Simulation summary

Within HSE06 on r²SCAN+rVV10 geometries, wurtzite-type ZnO with magnesium substituted on 50% of the cation sites (film orientation (0001), +1% biaxial strain, Zn₂₄Mg₂₄O₄₈ simulation cell, one quasi-random structure) (remark: this method missed its lab check) is found to have a theoretical E_g (counting any defect levels) of 3.67 eV.
Within r²SCAN+rVV10, perovskite SrTiO₃ with 2 In substituting for Ti and 1 O vacancy per 4 formula units (lowest-energy config. found, stress = 0, SG Cm) (remark: not checked against measurements) is found to have a theoretical E_g of 3.20 eV.
wurtzite-structure AlN containing 4.17 at.% calcium and 4.17 at.% titanium relative to total cations (zero stress, one Al₄₄Ca₂Ti₂N₄₈ special quasirandom structure (SQS)) was studied in HSE06 (remark: this method missed its lab check), where its theoretical E_g (counting any defect levels) equals 4.19 eV.
Within HSE06 on r²SCAN+rVV10 geometries, wurtzite-type Ga₀.₇₅Sc₀.₂₅N with gadolinium substituted on 12.5% of the cation sites (fully relaxed, one Ga₃₀Sc₁₂Gd₆N₄₈ SQS, lowest unconstrained polarization switching pathway found for 48 f.u.) (remark: 4f levels left out) is found to have a theoretical E_g (at the transition state) of 3.03 eV.
Within HSE06 on r²SCAN+rVV10 geometries, polar orthorhombic (Pca2_1) Hf₀.₅Zr₀.₅O₂, Y on 6.25% of cation sites, Ge on 3.12% of cation sites, compensating O vacancies on 1.56% of O sites (fully relaxed, one Zr₁₅Hf₁₄Y₂GeO₆₃ SQS, lowest unconstrained polarization switching pathway found for 32 f.u.) is found to have a theoretical E_g (at the transition state) of 5.28 eV.
antipolar orthorhombic (Pbca) ZrO₂ doped with 6.25 cat.% Y, charge-compensated by oxygen vacancies on 1.56% of the O sites (epitaxially strained to the (001) plane of the polar phase at +3% biaxial strain, in its own lowest-energy orientation, single Zr₃₀Y₂O₆₃ SQS) was studied in HSE06 on r²SCAN+rVV10 geometries (remark: not checked against measurements), where its theoretical E_g (counting any defect levels) equals 4.96 eV.
calcium-doped Hf₀.₅Zr₀.₅O₂ in the polar Pca2_1 phase, Ca on 3.12% of cation sites with compensating V_O on 1.56% of O sites (film orientation (111), +1% biaxial strain, Zr₁₆Hf₁₅CaO₆₃ simulation cell, one quasi-random structure) was studied in LDA (remark: not checked against measurements), where its theoretical E_g (counting any defect levels) equals 3.51 eV.
Within LDA, zinc-doped Hf₀.₅Zr₀.₅O₂, monoclinic P21/c polymorph, 3.12% cation-site substitution, 1.56% of O sites vacant as compensation (epitaxially strained to the (001) plane of the polar phase at 0% biaxial strain, in its own lowest-energy orientation, single Zr₁₆Hf₁₅ZnO₆₃ SQS) (remark: not checked against measurements) is found to have a theoretical E_g (counting any defect levels) of 3.72 eV.
yttrium-doped Hf₀.₅Zr₀.₅O₂ in the polar Pca2_1 phase, Y on 6.25% of cation sites with compensating V_O on 1.56% of O sites (epitaxially strained to the (001) plane of the polar phase at +2% biaxial strain, in its own lowest-energy orientation, single Hf₁₅Zr₁₅Y₂O₆₃ SQS) was studied in r²SCAN+rVV10 (remark: not checked against measurements), where its theoretical E_g (counting any defect levels) equals 3.83 eV.
Within HSE06 on r²SCAN+rVV10 geometries, zinc-blende Al₀.₇₅Sc₀.₂₅N co-doped with 8.33% Hf on the cation sublattice and 8.33% C on the anion sublattice (zero stress, one Al₃₂Sc₁₂Hf₄C₄N₄₄ special quasirandom structure (SQS)) (remark: this method missed its lab check) is found to have a theoretical E_g (counting any defect levels) of 2.82 eV.
wurtzite Al0.83Sc0.17N with Ga on 33.3% of the cation sites (stress-free, one quasi-random Al24Ga16Sc8N48 cell) was studied in PBEsol (remark: the same calculation in HSE06 missed its lab check), where its theoretical E_g (counting any defect levels) equals 3.18 eV.
Within HSE06 on r²SCAN+rVV10 geometries, monoclinic (P21/c) ZrO2 with Ba on 6.25% of the cation sites and compensating vacancies on 3.12% of the O sites (clamped to the polar phase's (111) plane at -2% biaxial strain, in its own lowest orientation, one quasi-random Zr30Ba2O62 cell) (remark: not checked against measurements) is found to have a theoretical E_g (counting any defect levels) of 5.18 eV.
BaZrO3 [I4/mcm] was studied in DD-PBE0 on r²SCAN+rVV10 geometries (remark: its symmetry isn't settled), where its theoretical E_g equals 5.07 eV. Experimentally, BaZrO3 (perovskite, Pm-3m) has a band gap of 5.0 eV (powder, optical spectroscopy).
tetragonal P42/nmc ZrO₂ with Mg substituting 9.38% of the cation sites and charge-compensating vacancies on 4.69% of the O sites (zero stress, one Zr₂₉Mg₃O₆₁ special quasirandom structure (SQS)) was studied in HSE06 (remark: not checked against measurements; the tetragonal cell is distorted, and is tetragonal only on average), where its theoretical E_g (counting any defect levels) equals 5.74 eV.
polar orthorhombic (Pca21) ZrO₂ with Y on 6.25% of the cation sites and Nb on 6.25% of the cation sites (zero stress, one Zr₂₈Y₂Nb₂O₆₄ special quasirandom structure (SQS)) was studied in LDA (remark: not checked against measurements), where its theoretical E_g (counting any defect levels) equals 3.18 eV.
wurtzite-structure GaN containing 12.5 at.% calcium and 12.5 at.% hafnium relative to total cations (zero stress, one Ga₃₆Ca₆Hf₆N₄₈ special quasirandom structure (SQS)) was studied in r²SCAN+rVV10 (remark: the same calculation in HSE06 missed its lab check), where its theoretical E_g (counting any defect levels) equals 1.57 eV.
polar orthorhombic (Pca2_1) ZrO₂, La on 6.25% of cation sites, Ga on 6.25% of cation sites, compensating O vacancies on 3.12% of O sites (zero stress, one Zr₂₈La₂Ga₂O₆₂ special quasirandom structure (SQS)) was studied in HSE06 (remark: not checked against measurements; the polar phase is strongly distorted), where its theoretical E_g (counting any defect levels) equals 5.17 eV.
Within PBEsol, tetragonal P42/nmc HfO₂ with La substituting 6.25% of the cation sites and charge-compensating vacancies on 1.56% of the O sites (epitaxially strained to the (111) plane of the polar phase at -2% biaxial strain, in its own lowest-energy orientation, single Hf₃₀La₂O₆₃ SQS) (remark: not checked against measurements; the tetragonal cell is distorted, and is tetragonal only on average) is found to have a theoretical E_g (counting any defect levels) of 4.09 eV.
Within r2SCAN, wurtzite-type Al₀.₆₇Sc₀.₃₃N with boron substituted on 12.5% of the cation sites (zero stress, one Al₂₆Sc₁₆B₆N₄₈ special quasirandom structure (SQS)) (remark: the same calculation in HSE06 missed its lab check) is found to have a theoretical E_g (counting any defect levels) of 2.59 eV.
a 5-layer stack of GaS in AbbA BccB CaaC AbbA BccB stacking (sites lettered from the bottom, anions in capitals) was studied in HSE06 on r²SCAN+rVV10 geometries (remark: not checked against measurements), where its theoretical E_g equals 2.49 eV.
Within LDA, samarium-doped HfO₂ in the polar Pca2_1 phase, Sm on 6.25% of cation sites with compensating V_O on 1.56% of O sites (zero stress, one Hf₃₀Sm₂O₆₃ special quasirandom structure (SQS)) (remark: not checked against measurements; 4f levels left out) is found to have a theoretical E_g (counting any defect levels) of 3.35 eV.
Within r²SCAN+rVV10, the perovskite compound SrTiO₃ ((001)-oriented film under -2% biaxial strain, space group I4cm) (remark: not checked against measurements) is found to have a theoretical E_g of 2.56 eV.
layered hexagonal phase of AlN with an indium cation fraction of 8.33%, constrained to stay flat (Al₄₄In₄N₄₈ SQS supercell, one configuration, coherent with wurtzite (0001) at +1% biaxial strain) was studied in r2SCAN (remark: the same calculation in HSE06 missed its lab check), where its theoretical E_g (counting any defect levels) equals 3.43 eV.
Within HSE06 on r²SCAN+rVV10 geometries, (Y, F)-codoped Pbcn HfO₂ with 12.5% of the cations replaced by Y and 6.25% of the anions by F (zero stress, one Hf₂₈Y₄O₆₀F₄ special quasirandom structure (SQS)) (remark: not checked against measurements) is found to have a theoretical E_g (counting any defect levels) of 6.70 eV.
Within HSE06 on r²SCAN+rVV10 geometries, defect-pyrochlore-structured KNbO₃ (stress-free, space group Cc) (remark: not checked against measurements; the defect-pyrochlore cell's phonons weren't tested) is found to have a theoretical E_g of 4.80 eV.
Within HSE06 on r²SCAN+rVV10 geometries, rocksalt-structured ZnO with substitutional Mg at a cation fraction of 25% (zero stress, one Zn₃₆Mg₁₂O₄₈ special quasirandom structure (SQS)) (remark: this method missed its lab check) is found to have a theoretical E_g (counting any defect levels) of 3.37 eV.
Within PBEsol, wurtzite-type AlN with scandium substituted on 33.3% of the cation sites (film orientation (0001), -3% biaxial strain, Al₃₂Sc₁₆N₄₈ simulation cell, one quasi-random structure) (remark: the same calculation in HSE06 missed its lab check) is found to have a theoretical E_g (counting any defect levels) of 3.52 eV.
a perovskite (CaTiO₃)_8 cell with Ga occupying 1 and Nb occupying 1 of the Ti positions (most stable of the configurations tested, unstressed, P1 space group) was studied in PBEsol (remark: not checked against measurements), where its theoretical E_g equals 2.40 eV.
Within r2SCAN, polar orthorhombic (Pca21) HfO2 with Se on 6.25% of the anion sites (no applied stress or strain, modeled with a Hf₃₂O₆₀Se₄ cell) (remark: not checked against measurements) is found to have a theoretical E_g (counting any defect levels) of 2.67 eV.
tetragonal P42/nmc ZrO₂ with Yb substituting 12.5% of the cation sites and charge-compensating vacancies on 3.12% of the O sites (zero stress, one Zr₂₈Yb₄O₆₂ special quasirandom structure (SQS)) was studied in r2SCAN (remark: not checked against measurements; 4f levels left out), where its theoretical E_g (counting any defect levels) equals 4.45 eV.
Within HSE06 on r²SCAN+rVV10 geometries, the tetragonal polymorph of ZrO₂ (P42/nmc) with germanium replacing 3.12% of the host cations (zero stress, one Zr₃₁GeO₆₄ special quasirandom structure (SQS)) (remark: not checked against measurements) is found to have a theoretical E_g (counting any defect levels) of 5.72 eV.
Within G0W0@PBEsol on r²SCAN+rVV10 geometries, the perovskite compound BaSnO₃ ((001) film at 0% biaxial strain, space group Pm-3m) (remark: not checked against measurements) is found to have a theoretical E_g of 2.70 eV.